Simulation summary

r2SCAN gives Zr3Cu2 (I4/mmm) (remark: without LO-TO splitting) a highest-frequency Γ mode without LO–TO splitting of 225 cm^-1.

Stillinger-Weber (force field) predicts that ordered Cd0.6Hg0.4S (I-4m2) has an average volume per atom of 25.0 Å3/atom.

LDA predicts that GeF2 (P212121) has an average volume per atom of 13.8 Å3/atom. In the lab, it shows a volume of 16.73 Å³/atom (diffraction).

MS0 predicts that Be3Hg2ZnTe6 (P3m1) has a ΔEf of -0.31 eV per atom.

PET-OMAD-S (machine-learned potential) gives kesterite-type CZSiS a lattice thermal conductivity (κxx + κyy + κzz)/3 at 300 K of 7.662 W m⁻¹ K⁻¹, a basal-plane (⊥ c) lattice thermal conductivity at T = 300 K of 7.652 W m⁻¹ K⁻¹, a lattice thermal conductivity κL along c at 300 K of 7.684 W m⁻¹ K⁻¹ and an orientation-averaged phonon thermal conductivity at 300 K for isotopically pure material of 7.734 W m⁻¹ K⁻¹.

LDA+SOC predicts that HfO2 (P42/nmc) (-1.5% biaxial strain in the (110) plane) has a calculated direct band gap of 4.472 eV. In experiments on unstrained HfO2 (phase not stated), the smallest direct gap is 5.9 eV.

PET-OMat-S (machine-learned potential) gives LaPrPt10 (Immm) a bulk modulus B0 of 175 GPa.

r2SCAN gives Ti3Cu (Pm-3n) a calculated bandgap energy of 0.00 eV.

HSE06 gives YGa2 (Cmcm) (at the lattice parameters of ScGa2) an electronic density of states near the Fermi level (within about 0.2 eV) of 0.403 states/eV per atom.

r2SCAN predicts that tetragonal scheelite bismuth orthovanadate ((110) in-plane biaxial strain of +1.5%) has an average volume per atom of 12.9 Å3/atom. As measured, unstrained BiVO4 (Pbcn) has a volume of 13.51 Å³/atom (diffraction).

LDA predicts that Mg2NiCu (Fm-3m) (remark: without LO-TO splitting) has a highest-frequency Γ mode without LO–TO splitting of 315 cm^-1.

optPBE-vdW predicts that NiInGe (F-43m) has a ΔEf of -0.10 eV per atom.

PBEsol predicts that WRuPtNi (I-4m2) has a bulk modulus B0 of 311 GPa.

MACE-MPA-0 (machine-learned potential) gives B19 MoIr (Pmma) (+1% biaxial strain in the (001) plane) an average volume per atom of 15.1 Å3/atom. Experimentally, unstrained MoIr (Pmma) has a volume of 14.64 Å³/atom (diffraction).

PBEsol gives BaRhAs2 (R-3m) an ab-plane ρ × λ of 14.58 10⁻¹⁶ Ω m² and an out-of-plane (c-axis) ρλ product of 30.92 10⁻¹⁶ Ω m².

rMS-RPBEl gives Y2HfN3 (I4/mmm) an average volume per atom of 13.6 Å3/atom.

r2SCAN gives Pt6CdAg3 (Pm) a minimum first-shell distance around Cd of 2.795 Å and a largest Cd–ligand distance in the first coordination shell of 2.878 Å.

PBEsol gives Y4CNO2 (I4/mmm) a calculated bandgap energy of 0.00 eV.

r2SCAN+D3(BJ) predicts that rhombohedral antimony tritelluride (R-3m) (uniaxial [1-100] strain of +0.8%) has an energy difference ΔE with respect to the unstrained lattice of 0.364 meV per atom and a uniaxial stress (tension positive) of 0.453 GPa.

PET-OMat-S (machine-learned potential) gives ScTe (P63/mmc) (at 4.5 GPa) a lowest zone-center optical phonon frequency (negative if imaginary) of 81.02 cm^-1.

r2SCAN gives ordered AlP0.6As0.4 (Cm) (remark: doubtful) an electron effective mass m* of 0.32 mₑ.

PBEsol predicts that CoNiAgIr (Pmm2) (uniaxial [010] strain of +1%) has a calculated bandgap energy of 0.00 eV.

PET-OMAD-S (machine-learned potential) predicts that Li4SrAs2 (R-3m) has a bulk modulus B0 of 38 GPa.

MACE-MPA-0 (machine-learned potential) gives Zr4CdAg (P4/mmm) a ΔEf of -0.12 eV per atom.